First-principles data

Au4 Cs1 K1 Na2 [Pmmm, #47], 3 + 3 superlattice by PBE → density of states within about 0.4 eV of the Fermi level 0.140 states/eV per atom
C1 Hf1 O1 Ti1 [R3m, #160] by PBEsol → density of states within about 0.4 eV of the Fermi level 0.363 states/eV per atom
Pd1 Pt1 Si2 [Pmn21, #31], 2 + 2 superlattice by PBEsol (remark: doubtful: the average over energy may be far from the value at the Fermi level itself, and can even change the other way) → density of states within about 0.4 eV of the Fermi level 0.250 states/eV per atom
PtNiSi [F-43m] by LDA → density of states within about 0.4 eV of the Fermi level 0.447 states/eV per atom
Nb1 S3 Se2 Ta2 Te3 W1 [P3m1, #156], 1 + 1 superlattice by vdW-DF → density of states within about 0.4 eV of the Fermi level 0.607 states/eV per atom
Cu1 In1 Ni1 [P3m1, #156] by PW91 → density of states within about 0.4 eV of the Fermi level 0.685 states/eV per atom
Ni2 Pt1 Si1 [Pmm2, #25] by PBEsol (remark: doubtful: the average over energy may be far from the value at the Fermi level itself, and can even change the other way) → density of states within about 0.4 eV of the Fermi level 0.757 states/eV per atom
Al4 Hf1 Sb4 Sc1 V2 [C222, #21], 1 + 1 superlattice by r²SCAN → density of states within about 0.4 eV of the Fermi level 0.475 states/eV per atom
Au1 Cu1 Pd1 [P2/m, #10], 1 + 1 superlattice by LDA → density of states within about 0.4 eV of the Fermi level 0.432 states/eV per atom
face-centered cubic Rh by WC → density of states within about 0.4 eV of the Fermi level 1.339 states/eV per atom, Drude plasma energy (mean over directions) 10.23 eV, resistivity times mean free path, ρλ (mean over directions) 3.220 10⁻¹⁶ Ω m² [experimental value: plasma energy 4.16 eV (from infrared Drude fit, optical); Rh (Fm-3m): product of resistivity and mean free path 4.5 10⁻¹⁶ Ω m² (film, by Fuchs' model, Fuchs-Sondheimer fit of resistivity against thickness)]
Au2 B4 C4 In1 Li1 [P-3m1, #164], 1 + 1 superlattice by vdW-DF-cx → density of states within about 0.4 eV of the Fermi level 0.300 states/eV per atom
Au2 Ge1 Sn1 Y2 [P3m1, #156], 1 + 1 superlattice by PBE (remark: doubtful) → density of states within about 0.4 eV of the Fermi level 0.192 states/eV per atom
Au1 Pt1 [Cmmm, #65], 1 + 1 superlattice by PBE → density of states within about 0.4 eV of the Fermi level 0.630 states/eV per atom
Ni1 Ru2 [P-3m1, #164] by revPBE → density of states within about 0.4 eV of the Fermi level 1.311 states/eV per atom
Ag1 Au1 [P4/mmm, #123], 1 + 1 superlattice by PW91 → density of states within about 0.4 eV of the Fermi level 0.252 states/eV per atom, Drude plasma energy (mean over directions) 8.630 eV, Drude plasma energy (in the basal plane) 8.837 eV, Drude plasma energy (along c) 8.201 eV, resistivity times mean free path, ρλ (mean over directions) 9.194 10⁻¹⁶ Ω m², resistivity times mean free path, ρλ (in the basal plane) 8.705 10⁻¹⁶ Ω m² [experimental value: Au0.5Ag0.5 (alloy, Fm-3m): plasma energy 9.02 eV (film, Drude term of a Drude plus two-critical-point model)]
Ag3 Au3 Li2 [P-6m2, #187], 1 + 1 superlattice by WC → density of states within about 0.4 eV of the Fermi level 0.255 states/eV per atom
Co1 Cr1 Mn1 Rh1 [P4/mmm, #123], 2 + 2 superlattice by PBEsol → density of states within about 0.4 eV of the Fermi level 0.961 states/eV per atom, spin polarisation near the Fermi level 63.85 %, largest spin moment on one atom 3.171 μB
C1 N1 Nb1 Zr1 [R3m, #160] by r²SCAN → density of states within about 0.4 eV of the Fermi level 0.308 states/eV per atom
Fe4 Pd1 Ru1 [Cmmm, #65], 1 + 1 superlattice by RPBE → density of states within about 0.4 eV of the Fermi level 0.919 states/eV per atom, spin polarisation near the Fermi level -17.23 %, largest spin moment on one atom 2.806 μB
ordered Ta0.5Nb0.5P [Imm2, #44] by PBE → density of states within about 0.4 eV of the Fermi level 0.245 states/eV per atom
N2 V1 W1 [Pmma, #51] by PBEsol → density of states within about 0.4 eV of the Fermi level 0.477 states/eV per atom
Mo2 Ta1 Ti2 V1 [Imm2, #44], 1 + 1 superlattice by PBEsol → density of states within about 0.4 eV of the Fermi level 0.873 states/eV per atom
fct PtFe by RPBE → density of states within about 0.4 eV of the Fermi level 0.723 states/eV per atom, spin polarisation near the Fermi level -42.22 %, largest spin moment on one atom 2.954 μB [experimental value: ordered moment 2.8 μB (for Fe, by neutron diffraction, on a bulk sample)]
CrFeTe2 [Pmma], 1 + 1 superlattice by PBE (remark: not the ground state) → density of states within about 0.4 eV of the Fermi level 1.009 states/eV per atom, spin polarisation near the Fermi level -26.14 %, largest spin moment on one atom 2.658 μB